Q: What does r²SCAN give for NdMnSiF [P4/nmm] (remark: 4f moments left out)?
A: The net moment is 0.00 μB per atom.

Q: What does r²SCAN give for rock-salt LiCl?
A: The net moment is 0.00 μB per atom.

Task: estimate the r²SCAN result for NdZnPO [R3̄m] (remark: 4f moments left out).
Answer: net moment 0.00 μB per atom
Measurements on it find a saturation moment per atom of 0.42 μB (trigonal rhombohedral bilayer triangular lattice, single crystal, in a saturating field, magnetization).

Task: estimate the r²SCAN result for MnNiAl intermetallic [P4mm].
Answer: net moment 0.00 μB per atom

Task: estimate the r²SCAN result for Ba₃Fe₂O₅F₂ [I4/mmm].
Answer: net moment 0.00 μB per atom

Task: estimate the r2SCAN+U result for LiFeO₂ (lithium iron oxide) [Pna2₁].
Answer: net moment 0.00 μB per atom

Task: estimate the r²SCAN result for scheelite SrWO₄ [I4₁/a].
Answer: net moment 0.00 μB per atom

Task: estimate the r²SCAN result for HfIrSi [P-62m].
Answer: net moment 0.00 μB per atom

Task: estimate the r²SCAN result for KMn4Ru2Te2 [I4/mmm].
Answer: net moment 0.00 μB per atom

Q: What does r²SCAN give for La₂Co₂Br (lanthanum cobalt bromide) [P6̄m2] (remark: the magnetic order is undecided)?
A: The net moment is 0.52 μB per atom.

Task: estimate the r²SCAN result for BaZn(CO₃)₂ [R3̄c].
Answer: net moment 0.00 μB per atom

Task: estimate the r²SCAN result for HfTiOs₂P₂ (hafnium titanium osmium phosphide) [P6̄2m].
Answer: net moment 0.00 μB per atom